crystal  space group  case  theory  remark  ω_max(Γ) [cm-1]  lab value
tetragonal Mn3FeAl4  P4/mmm  -  PBEsol  without LO-TO splitting  366  -
cubic BaFeO3  Pm-3m  biaxially strained by -2.25% in the (001) plane, cell otherwise fixed  BEEF-vdW  without LO-TO splitting  462  -
trigonal Li2TiF6  P-31m  -  PBEsol  without LO-TO splitting  591  -
SiSn  Pmm2  -  r2SCAN  without LO-TO splitting  438  -
hexagonal PdSn  P6_3/mmc  same cell size and shape as AuSn  r2SCAN  without LO-TO splitting  179  -
wurtzite SiC  -  -1.5% strain applied along the [0001] axis  PBEsol  without LO-TO splitting  851  unstrained SiC (3-layer polytype, F-43m): highest zone-centre phonon = 795 cm⁻¹ (Raman)
hexagonal Ru2Si  P-62m  same cell size and shape as Co2Si  r2SCAN  without LO-TO splitting  653  -
trigonal PtZrSe3Te  P3m1  same cell size and shape as HfZrSe3Te  rVV10  without LO-TO splitting  235  -
orthorhombic AuCuGaAl  Cmme  -  PBEsol  without LO-TO splitting  326  -
orthorhombic NbWS4  Amm2  -  rVV10  without LO-TO splitting  399  -
rhombohedral SrMgSe2  R3m  -  PET-MAD-S 1.6 (machine-learned potential)  without LO-TO splitting  278  -
tetragonal BaTiNiAs2  I-4m2  -  PBEsol  without LO-TO splitting  317  -
tetragonal CaAuZn3  I4mm  -  SOGGA11  without LO-TO splitting  173  -
rhombohedral CsTl2InCl6  R3  -  PBEsol  without LO-TO splitting  257  -
tetragonal ZrTi2TaGe2  P4mm  -  PBEsol  without LO-TO splitting  356  -
monoclinic HfMoSn2S8  C2/m  at 2 GPa  r2SCAN  without LO-TO splitting  347  -